* Cs2AuSn [P-4m2]: HSE06 hybrid DFT computed minimum direct band gap 1.46 eV
* EuPt₄B [P6/mmm]: DFT (PBE) E_form -0.71 eV/atom
* cotunnite-type ZrO2 [Pnma]: DFT (PBE) K0 208 GPa [experiment: bulk modulus 316 GPa (OII)]
* CeEuN₂ [P4/mmm]: r2SCAN meta-GGA total magnetic moment per atom 1.74 μB/atom
* Hf2Co5NiB2 [P4/mbm], double counting: fixed, kelvin: 600: PBEsol+DMFT at 600 K with a fixed double counting, paramagnetic gap in the paramagnetic DMFT spectral function 0.0 eV, correlation-induced mass enhancement calculated with DMFT 1.6, linear specific-heat coefficient γ (DMFT, per f.u.) 39.2 mJ/(mol K²), largest long-time local moment (z component, paramagnetic DMFT) 0.3 μ_B, largest instantaneous local magnetic moment along one axis from DMFT 1.45 μ_B
* NbMn₆Al₂Ge₄ [P6/mmm]: r2SCAN meta-GGA average volume per atom 14.1 Å³/atom
* Ti₃Mo₂As₄ [C2/m]: r2SCAN meta-GGA E_form -0.67 eV/atom
* Ag2PdCl5 [P-1]: r2SCAN meta-GGA E_form -0.64 eV/atom
* BaCrPa2N5 [Immm]: r2SCAN meta-GGA K0 185 GPa
* Ti₇Fe₉Si₂ [R3̄m]: r2SCAN meta-GGA largest atomic magnetic moment 2.23 μ_B, μ_0M_s 0.56 T, absolute value of the spin polarization at EF 26 %
* NaYO2 [C2/c]: r2SCAN meta-GGA E_form -3.05 eV/atom
* CaPdO₃ [R3̄]: HSE06 hybrid DFT computed minimum direct band gap 3.09 eV
* WAsOF7 [P-1]: r2SCAN+D4 average volume per atom 15.0 Å³/atom
* Cu₂GaS₂Br [I4̄m2]: r2SCAN+rVV10 shear elastic modulus 26 GPa, Young's modulus E 70 GPa
* Bi₂CoMnO₆ [P2₁/c]: r2SCAN+U calculated density 8.82 g/cm3, energy relative to competing phases 21 meV/atom
* K₂ZrSiO₅ [P6₃/mmc]: G0W0 from r2SCAN, before the exciton computed G0W0 band gap without excitonic effects 6.02 eV
* K₂ReI₆ (potassium hexaiodorhenate(IV)) [Fm3̄m]: DFT (PBE) computed minimum direct band gap 0.92 eV
* U2AsN2 [I4/mmm]: r2SCAN meta-GGA average volume per atom 17.3 Å³/atom
* CeIr2B2C [I4/mmm], (110) surface: r2SCAN meta-GGA surface energy per unit area 1.99 J m-2
* NbMnCo₂ [Fm3̄m]: r2SCAN meta-GGA largest atomic magnetic moment 3.57 μ_B, μ_0M_s 1.33 T, absolute value of the spin polarization at EF 87 %, ferromagnetic stabilization energy relative to the lowest competing magnetic order 100.2 meV per magnetic atom
* BaAl₄Te₇ [Pmn2₁]: HSE06 with spin-orbit coupling ΔEg (smallest vertical gap minus band gap, HSE06 with SOC) 0.00 eV, HSE06 energy gap without minus with spin-orbit interaction 0.19 eV
* RbPdCrF₆ [Pmmm]: r2SCAN+U computed energy band gap 1.28 eV
* Zr₃Ir₃PbBi₂ [Imm2]: r2SCAN meta-GGA calculated density 12.20 g/cm3, energy relative to competing phases 39 meV/atom, cohesive energy of the solid 5.79 eV/atom, D(EF) 0.75 per eV per atom
* LiCa₂MnH₆ [Fm3̄m]: DFT (PBE) E_form -0.47 eV/atom
* Cr₃SnC [Pm3̄m]: r2SCAN meta-GGA total magnetic moment per atom 0.00 μB/atom
* TlS (thallium monosulfide) [P6̄2m]: HSE06 with spin-orbit coupling computed energy band gap 1.41 eV [experiment: TlS (I4/mcm): band gap 1.1 eV (single crystal)]
* Li3BiS3 [R-3]: HSE06 hybrid DFT computed minimum direct band gap 3.18 eV
* KInTe₂ [I4̄m2]: HSEsol computed energy band gap 1.34 eV
* LuAgSn [P6̄2m]: r2SCAN meta-GGA calculated density 9.87 g/cm3, energy relative to competing phases 15 meV/atom, cohesive energy of the solid 4.02 eV/atom, D(EF) 0.13 per eV per atom
* Gd2Pd4InSn [P4/mmm]: DFT (PBE) calculated density 10.07 g/cm3, energy relative to competing phases 25 meV/atom, cohesive energy of the solid 4.26 eV/atom, D(EF) 0.56 per eV per atom
* α-NaFeO2-type SrHfN₂: r2SCAN meta-GGA average volume per atom 14.3 Å³/atom
* LuBiGeWO₈ [I4̄]: HSE06 hybrid DFT computed minimum direct band gap 3.83 eV, bandgap calculated with spin–orbit coupling (SOC) 3.36 eV, calculated density 8.71 g/cm3, energy relative to competing phases 56 meV/atom